Calculated properties

| Crystal | Symmetry | System | Method | Result | experiment |
|---|---|---|---|---|---|
| RbPO3 | P212121 | (001)-oriented surface | DFT (r2SCAN) | ionization energy 6.42 eV | - |
| NiLiO2 | C2/m | - | r2SCAN+U | calculated band gap 0.58 eV | NiLiO2 (R-3m): band gap = 0.4 eV (powder) |